- monoclinic ordered Ge0.5Si0.5O2 (Cc, No. 9), (001) plane strained biaxially by -1.6%: r²SCAN calculated lowest direct bandgap 4.815 eV
- tetragonal ordered PbZr0.5Ti0.5O3 (I4mm, No. 107): GGA-PBEsol calculated lowest direct bandgap 2.560 eV
- trigonal Ga2AlP2As (P3m1, No. 156), +2% axial strain in the [1-100] direction: HSE06@PBE calculated lowest direct bandgap 2.143 eV
- NaLiTa2O6 (R32): HSE06@PBE calculated lowest direct bandgap 4.923 eV
- hexagonal ScInO3 (P63/mmc, No. 194): PBE0 calculated lowest direct bandgap 4.658 eV
- orthorhombic Ge2Si (Imma, No. 74), sheared by +0.75% between the [001] and [100] axes: HSE06@PBE calculated lowest direct bandgap 0.961 eV
- monoclinic InAl2As3 (Cm, No. 8), in the InAl2P3 lattice: HSE06@PBE calculated lowest direct bandgap 2.221 eV
- marshite (copper(I) iodide), P = 4 GPa: GW (G0W0@PBE) calculated lowest direct bandgap 1.929 eV; vs expt.: CuI (F-43m) at ambient pressure: band gap 2.95 eV